Simulation summary

Formula & Symmetry & measured & Method & Elastic shear modulus [GPa] & Young's modulus of elasticity [GPa] \\
\hline
Mn$_2$Ni$_5$Si & #55 & - & DFT (r2SCAN) & 85 & 221 \\
YCo2Ge2 & I4/mmm & - & DFT (r2SCAN) & 74 & 184 \\
BaPd(NO$_2$)$_4$·H$_2$O & #14 & - & DFT (r2SCAN) & 14 & 35 \\
pyrite-type CuTe$_2$ & - & - & DFT (r2SCAN) & 23 & 60 \\
Ni2Bi3 & R-3c & - & DFT (r2SCAN) & 34 & 90 \\
Ba$_2$CrMoO$_6$ & #139 & - & r2SCAN+U & 102 & 255 \\
changchengite (BiIrS) & - & - & DFT (r2SCAN) & 82 & 205 \\
Pr$_2$BiTe & #141 & - & r2SCAN+rVV10 & 32 & 82 \\
TaW$_2$B$_4$ & #71 & - & DFT (r2SCAN) & 219 & 543 \\
LaErO3 & Pnma & - & DFT (r2SCAN) & 72 & 186 \\
Ho4PdGa12 & Im-3m & - & DFT (r2SCAN) & 60 & 146 \\
Y3Si3O10F & P21/c & - & DFT (r2SCAN) & 61 & 157 \\
BaMg4Si3 & P4/mmm & - & DFT-PBEsol & 43 & 103 \\
Mn$_2$ZnN & #63 & - & DFT (r2SCAN) & 87 & 203 \\
half-Heusler MgNiBi & F-43m & - & DFT (r2SCAN) & 39 & 101 \\
MgCo$_{16}$Ru$_{47}$ & #8 & - & DFT (r2SCAN) & 154 & 389 \\
Y$_6$GaS$_5$ & #12 & - & r2SCAN+rVV10 & 58 & 142 \\
Sc5Zr5Ga6 & Amm2 & - & DFT (r2SCAN) & 68 & 166 \\
Zr$_2$N & #136 & - & DFT (r2SCAN) & 71 & 190 \\
ZrTi$_3$ & #194 & - & DFT-PBEsol & 33 & 90 \\
Na3GdBr6 & P21/c & - & r2SCAN+rVV10 & 10 & 25 \\
B20 TcSi & - & - & DFT (r2SCAN) & 108 & 282 \\
ScIr$_2$Ga$_7$ & #139 & - & r2SCAN+rVV10 & 46 & 122 \\
Lu$_3$Ir$_3$Ga$_8$ & #71 & - & DFT (r2SCAN) & 56 & 143 \\
PdAsS & #198 & - & r2SCAN+rVV10 & 43 & 115 \\
TlBiTe$_2$ & #166 & - & r2SCAN+rVV10 & 20 & 51 \\
Ru$_3$IrO$_8$ & #71 & - & DFT (r2SCAN) & 108 & 285 \\
Y$_5$Pt$_2$Bi & #140 & - & DFT (r2SCAN) & 24 & 64 \\
rock-salt TiC & Fm-3m & shear modulus 186 GPa (single crystal, 298 K, carbon-deficient, C/Ti 0.91), Young's modulus 451 GPa (NaCl type, 298 K) & DFT-PBEsol & 190 & 461 \\
Zn2V2O7 & P-1 & - & DFT (r2SCAN) & 37 & 99 \\
perovskite CsCaF$_3$ & - & shear modulus 30.6 GPa (Voigt average of measured elastic constants) & r2SCAN+rVV10 & 32 & 82 \\
CoAlSi & #11 & - & DFT (r2SCAN) & 88 & 222 \\